DFT results

Formula; Symmetry; Functional; Result; observed
AgCrHfSe4; Imma; r2SCAN and PBEsol+U; total (electronic + ionic) dielectric constant 28; -
Co3V2O8 (cobalt orthovanadate); Cmc21, #36; r2SCAN+U; "frequency-pressure slope of the highest phonon mode 3.1 cm-1/GPa; Grüneisen parameter of the highest-frequency mode 0.46; minimum phonon Gruneisen parameter with a low-frequency cutoff of 50 cm-1 0.0; B0 131 GPa"; Co3V2O8 (Cmce): bulk modulus 122 GPa (powder, high-pressure X-ray diffraction to 9.3 GPa)